Computed values

Q: What does PBE give for SrZrGaSb (space group Amm2) (+1% uniaxial strain along [100])?
A: The calculated band gap is 0.00 eV.

Task: estimate the PBE result for In3Ga3WO12 (space group R3).
Answer: calculated band gap 1.94 eV

Q: What does PBEsol give for CdZnO2 (space group P3m1) (+1.5% biaxial strain in the (10-10) plane, other dimensions held)?
A: The calculated band gap is 0.00 eV.

Q: What does r2SCAN+D4 give for BaSrCuO3 (space group Imm2) ((001) in-plane biaxial strain of -2.25%)?
A: The calculated band gap is 0.00 eV.

Q: What does HSE06 give for In2AlAs3 (space group P3m1)?
A: The calculated band gap is 1.12 eV.

Task: estimate the HSE06 result for Al3B5N6P2 (space group P3m1).
Answer: calculated band gap 0.55 eV

Q: What does PBE give for ordered Hf0.25Zr0.75S2 (space group P-4m2)?
A: The calculated band gap is 0.87 eV.

Task: estimate the HSE06@PBE result for BAlN2 (space group P-4m2).
Answer: calculated band gap 4.44 eV

Task: estimate the HSE06@PBE result for Sb2Se2Te (space group R-3m) (+3% (0001) biaxial strain, out-of-plane dimension fixed).
Answer: calculated band gap 0.57 eV

Task: estimate the PBEsol result for BaSrPb2O6 (space group Imm2).
Answer: calculated band gap 0.37 eV

Task: estimate the r2SCAN+rVV10 result for InGaSeTe (space group P-6m2).
Answer: calculated band gap 0.18 eV

Task: estimate the r2SCAN+D4 result for Zn2NBr (space group P3m1) (on the lattice of Zn2NI).
Answer: calculated band gap 0.50 eV
In the lab, unstrained Zn2NBr (Pna21) shows a band gap of 3.28 eV.

Q: What does r2SCAN give for ordered Sn0.5Ge0.5S2 (space group Cmmm)?
A: The calculated band gap is 0.00 eV.

Task: estimate the PBE+U result for BaSrZrTiO6 (space group Pmm2).
Answer: calculated band gap 2.76 eV

Q: What does HSE06@PBE give for alpha-silicon nitride (space group P31c)?
A: The calculated band gap is 6.13 eV.
Measurements on Si3N4 (P31c) find an optical gap of 5.6 eV (powder, diffuse reflectance edge).

Task: estimate the PBE result for Zr2NbV2Re (space group C2/m) ((010) in-plane biaxial strain of +3%).
Answer: calculated band gap 0.00 eV

Task: estimate the r2SCAN result for CdCl2-type NiCl2 (space group R-3m) (at 4.5 GPa).
Answer: calculated band gap 2.00 eV
In experiments on NiCl2 (R-3m) at ambient pressure, the band gap is 4.7 eV.

Q: What does PBEsol give for TlSe-type In0.5Ga0.5Se ((110) in-plane biaxial strain of -1.5%)?
A: The calculated band gap is 0.00 eV.

Task: estimate the HSE06@PBE result for GaAlN2 (space group P3m1) (-0.8% biaxial strain in the (10-10) plane).
Answer: calculated band gap 3.94 eV

Q: What does r2SCAN give for CaCu5-type SrCu5 ((0001) in-plane biaxial strain of +1.5%)?
A: The calculated band gap is 0.00 eV.

Task: estimate the r2SCAN result for B4 magnesium oxide (+2.25% (0001) biaxial strain, out-of-plane dimension fixed).
Answer: calculated band gap 3.69 eV
Experiment gives unstrained MgO (Fm-3m) a band gap of 7.6 eV.

Task: estimate the HSE06 result for ordered AlP0.5As0.5 (space group P3m1).
Answer: calculated band gap 2.45 eV

Q: What does PBE0 give for Na6LiCuS4 (space group C2/m)?
A: The calculated band gap is 4.12 eV.

Task: estimate the LDA result for Sc2In2GaN5 (space group R3m).
Answer: calculated band gap 0.88 eV